First-principles data

Task: estimate the r2SCAN+rVV10 result for C4H8Br2CdN8 (space group P21/c).
Answer: gap slope with pressure 7.8 meV/GPa, calculated gap slope with log volume -0.13 eV, calculated least direct gap slope with log volume -0.13 eV and hydrostatic bulk modulus 17.1 GPa

Task: estimate the DFT (r2SCAN) result for Ca3Au4Zn7 (space group C2/m).
Answer: interband ε2 (3 eV) 7.2 and interband ε2 (5 eV) 5.1

Q: What does DFT (r2SCAN) give for MgNi2RhC (space group P4/mmm)?
A: The states at the Fermi level per eV per atom of its element (Ni 3d) is 0.75, the states at the Fermi level per eV per atom of its element (Rh 4d) is 0.54 and the states at the Fermi level per eV per atom of its element (C 2p) is 0.44.

Q: What does DFT (r2SCAN) give for Mg6Rh5Pd (space group Cmmm)?
A: The formation energy is -0.52 eV per atom.

Q: What does DFT (r2SCAN) give for BaLaZn₂Si₂ (space group P-3m1)?
A: The electrons per atom (filled shells, Zn 3d) is 9.9, the band centre from the Fermi level (filled shells, Zn 3d) is -7.51 eV, the electrons per atom (filled shells, Si 3p) is 3.8 and the band centre from the Fermi level (filled shells, Si 3p) is -2.12 eV.

Task: estimate the DFT (r2SCAN) result for Zr₂AuAl (space group I4/mmm).
Answer: volume 19.2 Å³ per atom

Q: What does DFT (r2SCAN) give for Nb₆RuZn (space group I4/mmm)?
A: The permittivity at 633 nm (ε1) is -5.6 and the permittivity at 633 nm (ε2) is 30.

Task: estimate the r2SCAN+rVV10 result for AuSbSe (space group C2/c).
Answer: electrons per atom (filled shells, Au 5d) 9.5, band centre from the valence band top (filled shells, Au 5d) -4.72 eV, electrons per atom (filled shells, Sb 5s) 1.8, band centre from the valence band top (filled shells, Sb 5s) -9.11 eV, electrons per atom (filled shells, Sb 5p) 3.0 and band centre from the valence band top (filled shells, Sb 5p) -3.59 eV

Task: estimate the r2SCAN+rVV10 result for K₂CuTaS₄ (space group Fddd).
Answer: volume 25.6 Å³ per atom

Task: estimate the DFT (r2SCAN) result for Ca2Cu2Ga (space group C2/c).
Answer: field gradient Vzz (Ca) 1.88 ×10²¹ V/m², field gradient's asymmetry (Ca) 0.68, quadrupole coupling size (Ca) 1.85 MHz, highest NQR line (Ca) 0.378 MHz, field gradient Vzz (Cu) 6.50 ×10²¹ V/m² and field gradient's asymmetry (Cu) 0.07

Task: estimate the r2SCAN+rVV10 result for Cs3KMo2S8 (space group P-3m1).
Answer: nearest neighbours (Mo–S) 2.16 Å, nearest neighbours (K–S) 3.02 Å and nearest neighbours (Cs–S) 3.49 Å

Task: estimate the DFT (r2SCAN) result for GdNiSn (space group Pnma).
Answer: volume 20.6 Å³ per atom
In the lab, it shows a volume of 20.76 Å³/atom (diffraction).

Task: estimate the DFT (r2SCAN) result for TiPtGa₂ (space group Cmcm).
Answer: magnetic moment 0.12 μB per atom

Task: estimate the DFT (r2SCAN) result for Tl2AgPdF6 (space group I4/m).
Answer: resistivity times mean free path along worst axis 68.4 ×10⁻¹⁶ Ω m² and spin polarisation of current 100 %

Q: What does DFT (r2SCAN) give for CaYRhPt (space group F-43m)?
A: The formation energy is -0.86 eV per atom.

Q: What does r2SCAN+SOC give for CaSbF₅ (space group Pbcm)?
A: The valence spin splitting is 0.00 meV, the valence spin splitting coefficient α is 0.00 eV Å, the conduction spin splitting is 0.00 meV and the conduction spin splitting coefficient α is 0.00 eV Å.

Q: What does r2SCAN+rVV10 give for C15H10BrClO3 (space group P-1)?
A: The mean Bader charge (C) is 0.19 e, the mean Bader charge (H) is 0.10 e, the mean Bader charge (O) is -1.19 e, the mean Bader charge (Br) is -0.08 e and the mean Bader charge (Cl) is -0.25 e.

Q: What does DFT (r2SCAN) give for Cs₂KCuF₆ (space group Fm-3m)?
A: The gap slope with pressure is 13.3 meV/GPa, the calculated gap slope with log volume is -0.55 eV, the calculated least direct gap slope with log volume is -0.55 eV, the log moment slope with log volume is 0.03 and the hydrostatic bulk modulus is 41.0 GPa.

Q: What does DFT (r2SCAN) give for Ga (space group C2/m)?
A: The nearest neighbours (Ga–Ga) is 2.69 Å.

Task: estimate the DFT (r2SCAN) result for Mg₅Zn₄Sn (space group P4/mmm).
Answer: width of hyperbolic range 0.00 eV and mean interband ε2 from 800 to 2500 nm 54

Task: estimate the DFT (r2SCAN) result for Sr₂Zn₃Ge (space group Pmm2).
Answer: mean Bader basin volume (Sr) 20.7 Å³, mean Bader basin volume (Zn) 25.8 Å³ and mean Bader basin volume (Ge) 31.2 Å³

Q: What does DFT (r2SCAN) give for Nb₂WRh₉ (space group P4/mmm)?
A: The states at the Fermi level is 0.51 per eV per atom.

Q: What does hybrid DFT (HSE06) give for Ca₄BiI₅ (space group C2/m)?
A: The calculated band gap is 1.96 eV.

Q: What does r2SCAN+U give for Na₃CeI₆ (space group C2)?
A: The mean Bader basin volume (Na) is 10.5 Å³, the mean Bader basin volume (Ce) is 22.4 Å³ and the mean Bader basin volume (I) is 57.2 Å³.